Cs2PdCl4 in P4/mmm by r2SCAN+rVV10 → density 3.39 g/cm³, energy above competing phases 1 meV/atom, cohesive energy 3.30 eV/atom; vs experiment: density 3.39 g/cm³ (tetragonal)
Zr3N3ICl3 in C2/m by HSE06 → theoretical least direct gap 1.85 eV
half-Heusler BiPdSc in F-43m by HSE06 → theoretical least direct gap 0.67 eV
TiIrP in F-43m by r2SCAN with spin-orbit coupling → band gap with spin-orbit coupling in r2SCAN 1.01 eV
BeIr3Sr2 in P6_3/mmc by r²SCAN → density 11.51 g/cm³, energy above competing phases 239 meV/atom, cohesive energy 4.99 eV/atom, states at Fermi level 0.84 per eV per atom
V4MnK2O12 in P2_1/c by r2SCAN+U → volume 16.1 Å³ per atom; vs experiment: volume 16.21 Å³/atom (diffraction)
ReCrO4 in Cmmm by r2SCAN+U → volume 10.5 Å³ per atom; vs experiment: ReCrO4 (C2/m): volume 10.23 Å³/atom (diffraction)
cesium hydride in P6/mmm by HSE06 → theoretical band gap 1.72 eV; vs experiment: CsH (Fm-3m): band gap 4.4 eV (at zero pressure)
Th2ReTe in P63/mmc by PBE → volume 29.7 Å³ per atom
Re2CuSnSb4 in I-42m by r²SCAN → volume 28.5 Å³ per atom
Tl2Cu2SnSe4 in Ibam by r2SCAN+rVV10 → formation energy -0.36 eV per atom
ZnFeCsP2 in I-4m2 by r2SCAN linear response, mean field → mean-field Néel temperature by linear response 1449 K
Li3RbGeO4 in P-1 by r²SCAN → density 3.83 g/cm³, energy above competing phases 50 meV/atom, cohesive energy 4.32 eV/atom
Cd3KCs2As3 in P6_3/mcm by r2SCAN+rVV10 → magnetic moment 0.00 μB per atom
lambda-lanthanum borate by PBEsol → volume 12.1 Å³ per atom; vs experiment: volume 12.39 Å³/atom (296 K, diffraction)
PaOCl3 in C2/m by r2SCAN+rVV10 → binding energy of chains 152 meV/Å, binding energy of chains without the dispersion term 29 meV/Å
rhenium pentachloride in C2/c by r2SCAN+rVV10 → density 4.21 g/cm³, energy above competing phases 25 meV/atom, cohesive energy 3.26 eV/atom; vs experiment: ReCl5 (monoclinic, P21/c): density 3.9 g/cm³
Ca2Ni in P-3m1 by r²SCAN → magnetic moment 0.03 μB per atom
Rb4Li2Pr4Bi5 in P-3m1 by r²SCAN → density 4.91 g/cm³, energy above competing phases 5 meV/atom, states at Fermi level 0.24 per eV per atom
Ir3CoPr4O14 in R-3m, NSP calculation by r2SCAN+U → volume 12.7 Å³ per atom
ScLiTe2 in I-42d by r2SCAN+rVV10 → magnetic moment 0.00 μB per atom
Ba(OH)2·H2O in Cm by r2SCAN+rVV10, Reuss's bound at 300 K → Reuss bulk modulus at 300 K by r2SCAN 41.7 GPa
Ti3Rb4F12 in I4/mmm by r2SCAN+U → formation energy -3.37 eV per atom
SrCa2O6 in P-62m by HSE06 → theoretical band gap 5.00 eV
lithium thioantimonate in P-42_1c by r²SCAN → magnetic moment 0.00 μB per atom
BiSrRb in Pnma by r²SCAN → density 4.78 g/cm³, energy above competing phases -51 meV/atom, cohesive energy 2.49 eV/atom
PaLuBa2O6 in I4/m by r²SCAN → volume 16.4 Å³ per atom
Li2MgTiO4 in I-4m2 by r²SCAN → formation energy -2.87 eV per atom
LuB2C2 in Pbam, NSP calculation by r²SCAN → volume 9.9 Å³ per atom; vs experiment: LuB2C2 (P4/mbm): volume 9.76 Å³/atom (diffraction)
nitrosyl iodide in Pnma by DD-r2SCANH with spin-orbit coupling → theoretical band gap 1.88 eV
USi3O9 in P-6c2 by r2SCAN+rVV10 → magnetic moment 0.00 μB per atom
Rb2PbCl6 in Fm-3m, share: 32 by PBE0 with 32% exact exchange → band gap by PBE0 with 32% exact exchange 3.55 eV